monoclinic N6Nb5Ta [C2/m] (+2% biaxial strain parallel to (001), zero out-of-plane strain) was studied in DFT-PBEsol, where its density of states N(E) averaged over approximately E_F ± 0.4 eV equals 0.406 states/eV per atom and its mean in-plane stress σ_∥ (positive = tensile) equals 14.90 GPa. Within DFT-PBEsol, cubic LaSi2 [P4_132] is found to have a density of states N(E) averaged over approximately E_F ± 0.4 eV of 0.689 states/eV per atom. Ba3TaTi2O9 [P4/mmm] was studied in DFT-r2SCAN, where its density of states N(E) averaged over approximately E_F ± 0.4 eV equals 0.192 states/eV per atom. Within DFT-PBE, TiAlO3 [R3c] is found to have a density of states N(E) averaged over approximately E_F ± 0.4 eV of 0.498 states/eV per atom, a spin polarization around the Fermi energy of 95.00 % and a maximum site-projected spin moment of 0.688 μB. Within DFT (LDA), monoclinic CoNi4Si10 [C2/m] (uniaxial [010] strain of +1.5%) is found to have a density of states N(E) averaged over approximately E_F ± 0.4 eV of 0.240 states/eV per atom. Within DFT-PBEsol, C14 Laves phase TiFe2 [P63/mmc] (-1% biaxial strain in the (11-20) plane) is found to have a density of states N(E) averaged over approximately E_F ± 0.4 eV of 1.294 states/eV per atom, a spin polarization around the Fermi energy of -10.50 %, a maximum site-projected spin moment of 0.923 μB and a mean in-plane stress σ_∥ (positive = tensile) of -3.634 GPa. Experiment gives TiFe2 (P63/mmc) an ordered moment of 1.4 μB (for Fe, the largest, on the 6h site, at 4 K). hexagonal Mo3S8Ta [P-6m2] (-1% isotropic strain within the (0001) plane) was studied in GFN1-xTB (tight binding) (remark: doubtful: it relaxed to a cell whose proportions differ from the given one's by over 8%), where its density of states N(E) averaged over approximately E_F ± 0.4 eV equals 0.211 states/eV per atom, its total energy per atom referenced to zero strain equals 2.025 meV atom⁻¹ and its mean in-plane stress σ_∥ (positive = tensile) equals -1.964 GPa. monoclinic HfSi4Ti3 [Pm] (ordered, space group Pm, 30% unlike pairs) was studied in DFT-r2SCAN, where its density of states N(E) averaged over approximately E_F ± 0.4 eV equals 0.352 states/eV per atom and its ΔE relative to the P21/m configuration equals -3.713 meV atom⁻¹. Within DFT-PBE, orthorhombic Ag4CoFe3Pt4 [Pmm2] is found to have a density of states N(E) averaged over approximately E_F ± 0.4 eV of 0.891 states/eV per atom, a spin polarization around the Fermi energy of -62.79 % and a maximum site-projected spin moment of 3.201 μB. Within DFT-PBE, trigonal CHfN5W5 [P3m1] is found to have a density of states N(E) averaged over approximately E_F ± 0.4 eV of 0.451 states/eV per atom. Within DFT (LDA), Tl2Ba2CuO6 [I4/mmm] (+2.25% biaxial strain in the (100) plane) is found to have a density of states N(E) averaged over approximately E_F ± 0.4 eV of 0.137 states/eV per atom and a maximum site-projected spin moment of 0.000 μB. Within DFT-r2SCAN, trigonal C6Si5Ta [P3m1] is found to have a density of states N(E) averaged over approximately E_F ± 0.4 eV of 0.177 states/eV per atom. Within DFT (LDA), hexagonal CaCd2 [P6/mmm] is found to have a density of states N(E) averaged over approximately E_F ± 0.4 eV of 0.544 states/eV per atom. Within DFT-PBE, monoclinic AlCu3Ni2 [Pm] (+2.4% isotropic strain within the (001) plane) is found to have a density of states N(E) averaged over approximately E_F ± 0.4 eV of 0.777 states/eV per atom, a spin polarization around the Fermi energy of -26.82 %, a maximum site-projected spin moment of 0.389 μB, a total energy per atom referenced to zero strain of 11.14 meV atom⁻¹ and a mean in-plane stress σ_∥ (positive = tensile) of 5.907 GPa. NiAs-type CrSb [P6_3/mmc] (spin-unpolarized) was studied in DFT-PBE, where its density of states N(E) averaged over approximately E_F ± 0.4 eV equals 1.303 states/eV per atom and its E − E(FM start) equals 415.9 meV per Cr atom. orthorhombic Mo3ReS8 [Pmm2] (-0.8% isotropic strain within the (010) plane) was studied in r2SCAN+D3(BJ), where its density of states N(E) averaged over approximately E_F ± 0.4 eV equals 0.239 states/eV per atom, its total energy per atom referenced to zero strain equals 1.670 meV atom⁻¹ and its mean in-plane stress σ_∥ (positive = tensile) equals -1.864 GPa.